Simulation summary

crystal  space group  case  theory  remark  top optical phonon [cm⁻¹]  measured
Pt₃SeS₃Te₂  P3m1  +2.4% equibiaxial strain in (0001), other strain components zero  rVV10  without LO-TO splitting  268  -
Mg₂Pb₃S₅  R3̄m  +2% uniaxial deformation along [11̄00]  MACE-MPA-0 (machine-learned potential)  without LO-TO splitting  324  -
CsRb2InCl6  R3  -  HSE06  without LO-TO splitting  266  -
MnAl  Pm3̄m  +1.6% isotropic strain within the (110) plane  HSE06  without LO-TO splitting  285  -
hcp Au  P63/mmc  -  HSE06  without LO-TO splitting  143  -
monoclinic Ba₂BiTaO₆  -  +2% uniaxial deformation along [001]  r2SCAN  without LO-TO splitting  765  -
ordered HgS₀.₇₅Te₀.₂₅  R3m  using the Cd₄S₃Te cell parameters  PBEsol  without LO-TO splitting  282  -
ordered Zn₀.₂₅Cd₀.₇₅Se₀.₅Te₀.₅  Amm2  -  r2SCAN  without LO-TO splitting  175  -
BaAg₂InSn  I4̄m2  -  PET-MAD-S 1.6 (machine-learned potential)  without LO-TO splitting  133  -
ScAgSe₂  P4̄2₁m  -  LDA  without LO-TO splitting  224  -
CaTlSeI  R3m  -  LDA  without LO-TO splitting  215  -
Ba₂CaWO₆  C2/m  ε = +2% along [001], all other strain components zero  PBEsol  without LO-TO splitting  797  unstrained Ba2CaWO6 (I4/m): highest zone-centre phonon 834 cm⁻¹ (powder, Raman)